Compound  Space group  System  expt.  Theory  Remark  Result
NaScHf2O6  Pmm2  at 1.5 GPa  -  PBEsol  -  average volume per atom 13 Å^3/atom
LaLuAl2O6  R32  -  -  PBE  -  theoretical minimum direct band gap 5.027 eV
TiS2  P-3m1, trigonal  (0001) in-plane biaxial strain of -3%  -  LDA  without LO-TO splitting  highest optical phonon frequency at Γ 409 cm^-1
Ga3AsSb2  Imm2, orthorhombic  (001) in-plane biaxial strain of +1.6%  -  PBEsol  -  a 4.299 Å; lattice constant b 12.87 Å; c 5.867 Å; mass per unit volume 5.397 g/cm3; mean NN distance 2.543 Å; shortest As–neighbor distance in the first coordination shell 2.481 Å
Mn3Cd2O8  C2/m, monoclinic  (010) in-plane biaxial strain of -3%  Mn3Cd2O8 (C2/m): a = 10.8, b = 5.8, c = 4.93 Å (powder X-ray diffraction, on the paper's own axes)  LDA  -  a 10.30 Å; lattice constant b 5.873 Å; c 4.715 Å; mass per unit volume 6.387 g/cm3; mean NN distance 1.886 Å; shortest O–neighbor distance in the first coordination shell 1.832 Å
TaNb5C6  Pmm2  on the lattice of TaNb5N6  -  PBE  -  average DOS within approximately ±0.4 eV of the Fermi level 0.675 states/eV per atom
NiCdCl4  C2/m, monoclinic  +2.4% [010] uniaxial strain  -  rVV10  -  average volume per atom 23 Å^3/atom
TiWS2Se2  P3m1, trigonal  pressurized to 6 GPa  -  rev-vdW-DF2  -  average DOS within approximately ±0.2 eV of the Fermi level 0.315 states/eV per atom